DFT results

## NiAu4Ag in P4/mmm, no. 123, (110) slab, 8.1 Å thick film
HSE06 results
computed energy gap: 0.00 eV

## MgZn2O3 in Cc, (010) surface, 4.8 Å film
HSE06 results
computed energy gap: 3.43 eV
experimental value: MgZn2O3 (alloy, P63mc): band gap = 3.99 eV (film, optical transmission)